DFT results

LuO2 [C2/m] by r2SCAN meta-GGA -> static dielectric constant ε0 11
BaZnGa3 [I-4m2] by vdW-DF2 -> E_form -0.4 eV/atom
Sr2CdPSb [Cmc2_1], with the lattice vectors of Sr2CdAsSb by PET-OMat-S (machine-learned potential) (remark: without LO-TO splitting) -> maximum zone-center phonon frequency (no LO-TO splitting) 212 cm^-1
CrB-type ZrSi by HSE06 hybrid DFT (remark: doubtful: it includes the strain energy of another functional's geometry) -> E_form -1.0 eV/atom; vs measured: ZrSi (FeB type, Pnma): formation enthalpy = -37 kcal/mol (298 K)
Ga2TeSe [P-6m2], uniaxial strain ε = -1.2% along [11-20] by r²SCAN+D3(BJ) -> computed Eg^dir 0.734 eV; vs measured: GaTe0.5Se0.5 (alloy, monoclinic, C2/m): band gap = 1.8 eV (nanostructure, photoluminescence)
TiPdAg2 [Pmmn] by vdW-DF-C09 (remark: doubtful: it includes the strain energy of another functional's geometry) -> E_form -0.2 eV/atom
Ga4SeS5 [Cm] by HSE06+D3(BJ) -> mh* (harmonic average over directions) 0.592 m0, ω_max(Γ) of the simulation cell 408.8 cm^-1, Ga2S3–Ga2Se3 mixing energy (Cmc21 endmembers as reference) 8.681 meV/atom
ScAuIn [F-43m] by DFT (PBEsol) -> single-crystal elastic constant C44 21.18 GPa, Poisson's ratio (Hill) 0.388, longitudinal sound speed in the polycrystalline material 3.734 km s⁻¹, transverse acoustic velocity vT in polycrystalline form 1.596 km s⁻¹, θD from the mean sound velocity 190.6 K
AlCo2Ni [P4/mmm] by N12 -> net spin moment 0.7 μ_B/atom
ScPO4 [P2_1/c], with the lattice vectors of ScSbO4 by MGGAC -> computed Eg^dir 3.369 eV
Lu2CCl2 [R-3m], at 4.5 GPa by r²SCAN+D3(BJ) -> cell volume per atom 19 Å³ per atom
B2 PdCu [Pm-3m], at 12 GPa by DFT-LDA -> near-Fermi-level density of states (DOS, window half-width ≈ 0.2 eV) 0.934 states/eV per atom, mean carrier speed at the Fermi energy 3.284 10⁵ m/s